First-principles data

Experimentally, bulk ZnO (P63mc) has a band gap of 3.2 eV (300 K). According to r2SCAN, a (110)-oriented surface of zinc monoxide (P4₂/mnm) (d_slab = 17.6 Å) has a calculated direct band gap of 1.326 eV. According to HSE06@PBE, a (001)-oriented surface of tetragonal γ-lithium metaaluminate (d_slab = 9.4 Å) has a calculated bandgap energy of 5.47 eV. According to LDA, a (001)-oriented surface of Ta₂NbGe₃Si₃ (C2) (d_slab = 6.7 Å) (remark: doubtful: it includes the strain energy of another functional's geometry) has an E_surf of 2.45 J/m². According to LDA, TiVSi₄ (F222) has an average DOS within approximately ±0.2 eV of the Fermi level of 0.336 states/eV per atom. According to PBE, Y incorporated on the Mg sublattice (Y_Mg) in MgZn₂O₃ (I4̄m2) (-2.4% biaxial strain in the (001) plane, 1/5 doping) (remark: doubtful: it includes the strain energy of another functional's geometry) has a ΔE_sub of -0.73 eV. At the PBEsol level, InCo (Pm-3m) shows a net magnetic moment μ of 0.15 μ_B/atom. As measured, Al2O3 (amorphous) has an electron affinity of 3 eV. At the PBEsol level, a (001)-oriented surface of theta-aluminium oxide (d_slab = 16.3 Å) shows an electron affinity χ of 3.71 eV. At the PBEsol level, a (112̄0)-oriented surface of Zn₂PI (P3m1) (d_slab = 8.1 Å) shows an electron affinity χ of 3.50 eV. In the lab, NaNO2 (Imm2) shows a volume of 13.83 Å³/atom (diffraction). At the PBE level, sodium nitrite (Imm2) shows a volume per atom of 14.0 Å³ per atom. According to r²SCAN+D3(BJ), a neutral Se vacancy in SbSeI (Pnma) (24-atom cell) has an average outward breathing displacement of the defect's nearest neighbours of -0.177 Å and a maximum host-atom displacement Δr_max of 0.545 Å. At the PBEsol level, a (110)-oriented surface of ordered Si₀.₅Sn₀.₂₅Ge₀.₂₅ (P4/mmm) (d_slab = 8.2 Å) (remark: doubtful: it includes the strain energy of another functional's geometry) shows an E_surf of 0.56 J/m². According to PBEsol, Nb incorporated on the Mo sublattice (Nb_Mo) in a sheet of molybdenum(IV) selenide (Nb doping level: 25%) has an out-of-plane distance between the outermost atoms of 3.368 Å, an average of the 6 shortest interatomic distances from the doping site of 2.559 Å and a relative variation of the area per atom of 1.746 %. According to PBE, a (112̄0)-oriented surface of Al₂NP (P3m1) (d_slab = 5.2 Å) has an electron affinity χ of 3.96 eV. At the HSE06@PBE level, a (112̄0)-oriented surface of GeSi₂ (P3̄m1) (hydrogen-terminated film, 5.8 Å thick) shows a calculated bandgap energy of 2.11 eV. Experiment gives Bi2Se3 (tetradymite-type layered, R-3m) an optical gap of 0.52 eV (few layers, film, 6 layers, optical absorption). According to PBEsol+D3, a two-dimensional structure of rhombohedral bismuth triselenide (R3̄m) (N = 3 layers) has a calculated bandgap energy of 0.38 eV. At the r2SCAN level, ordered Sn₀.₂₅Ge₀.₇₅Te (Cm) shows an a of 7.830 Å, a unit-cell parameter b of 4.257 Å, a cell parameter along the c axis of 14.39 Å, a D_calc of 6.016 g/cm3, an average nearest-neighbor distance of 2.841 Å and a mean interatomic distance between tin and its 6 nearest neighbouring atoms of 3.185 Å. At the PBEsol level, Y₃InN₄ (Cmmm) shows an a of 6.731 Å, a unit-cell parameter b of 9.690 Å and a cell parameter along the c axis of 3.411 Å. At the r²SCAN+SOC level, a neutral vacancy on the Se sublattice (V_Se) in a sheet of Hf₃SnSe₂S₆ (36-atom supercell, elemental reference states) (remark: doubtful: it includes the strain energy of another functional's geometry) shows an energy of formation of 1.44 eV. At the SCAN level, a neutral vacancy on the Nb sublattice (V_Nb) in yttrium orthoniobate (P2/c) (cell size N_atoms = 24) shows a total magnetization of the cell of 5 μ_B and a largest on-site spin moment of 0.800 μ_B. At the PBEsol level, a (100)-oriented surface of orthorhombic platinum monosilicide (Pnma) (d_slab = 8.4 Å) shows an average DOS within approximately ±0.2 eV of the Fermi level of 0.352 states/eV per atom. According to SevenNet-l3i5 (machine-learned potential), a neutral Al vacancy (site 1 of 5) in CuAl7 (P2/m) (32-atom cell, Cu-rich) has an energy of formation of 0.36 eV. At the r²SCAN+D3(BJ) level, the (11-20) surface of rhombohedral Al4C3 (R-3m) (6.7 Å film) shows an electron affinity χ of 3.19 eV. At the r2SCAN level, Bi incorporated on the Sn sublattice (Bi_Sn) in ordered Sn₀.₂Si₀.₈C (P3m1) (1/4 substitution) shows a calculated maximum bandgap in the neighbourhood of the Fermi energy of 0.814 eV and a calculated gap between the highest occupied and lowest unoccupied levels of 0.000 eV. According to PBEsol, a neutral vacancy on the Ti sublattice (V_Ti) in NiTi₂ (Fm3̄m) (24-atom supercell, Ni-rich conditions) has an energy of formation of 1.47 eV.